Computed values

cubic Sc6Ga2N in Fm-3m, #225 by PBEsol -> atomic volume 18.2 A^3/atom
cubic Pb2TiSnO6 in Fm-3m, #225 by r2SCAN+rVV10 -> atomic volume 12.7 A^3/atom
monoclinic Li2PbGeS3Se in Cm, #8, ordered Cm structure with 50% unlike-atom pairs by HSE06 -> atomic volume 21.7 A^3/atom
C26H10F2N4S2 in P-1 by HSE06+D3 -> atomic volume 11.5 A^3/atom; vs experiment: volume = 11.63 Å³/atom (298 K, diffraction)
monoclinic ordered Hg0.5Zn0.5Se in Cm, #8, uniaxially strained by -0.75% along [11-20] by PBEsol (remark: doubtful: it relaxed to a cell whose proportions differ from the given one's by over 8%) -> atomic volume 25.5 A^3/atom
orthorhombic TiNbRu2Co2 in Imm2, #44 by PBEsol -> atomic volume 13.5 A^3/atom
spinel ZnGa2O4, uniaxially strained by +1.6% along [001] by vdW-DF3-opt1 -> atomic volume 10.5 A^3/atom
tetragonal Pt5LiAg2 in I4/mmm, #139, (001) biaxial strain, ε = +3% by PBEsol -> atomic volume 15.2 A^3/atom
tetragonal Mg2Ge5ZnO8 in P4mm, #99, under 1 GPa pressure by rev-vdW-DF2 -> atomic volume 13.7 A^3/atom
RhPd in I41/amd by PET-OMat-S (machine-learned potential) -> atomic volume 14.6 A^3/atom
cubic Hf4GaO8 in F-43m, #216, (001) biaxial strain, ε = -0.5% by r²SCAN -> atomic volume 14.9 A^3/atom
orthorhombic MoCu3 in Pmmn, #59 by r²SCAN -> atomic volume 12.6 A^3/atom
trigonal Sr6IrO in P-31m, #162 by r²SCAN -> atomic volume 40.3 A^3/atom
In2Ti2O7 in C2/m by r²SCAN -> atomic volume 13.8 A^3/atom
rhombohedral SnIn6Te10 in R-3m, #166 by r2SCAN+D3(BJ)-ATM -> atomic volume 31.5 A^3/atom
hexagonal HfN in P63/mmc, #194, uniaxially strained by -2.25% along [0001] by PET-OMAD-S (machine-learned potential) -> atomic volume 11.2 A^3/atom; vs experiment: unstrained HfN (Fm-3m): volume = 11.53 Å³/atom (diffraction)
PbHg4S2Se3 in Imm2 by r²SCAN -> atomic volume 30.0 A^3/atom
Mg4Mn3S6Se in R3m by r²SCAN -> atomic volume 22.9 A^3/atom
PuO in R-3m, +0.8% uniaxial strain along [1-100] by PBEsol -> atomic volume 14.1 A^3/atom
TiPd2 in I4/mmm, at 10 GPa by PET-OMAD-S (machine-learned potential) -> atomic volume 14.2 A^3/atom
tetragonal Sr2TiRuO6 in I4/mmm, #139 by r²SCAN -> atomic volume 12.0 A^3/atom
monoclinic Cu4LiAl in C2/m, #12 by HISS (remark: doubtful: it relaxed to a cell whose proportions differ from the given one's by over 8%) -> atomic volume 12.5 A^3/atom
cubic ScAuPd4 in F-43m, #216 by HSE06 -> atomic volume 16.6 A^3/atom
rhombohedral Ba2SrIn3Sn3H3 in R3, #146 by PBEsol -> atomic volume 24.9 A^3/atom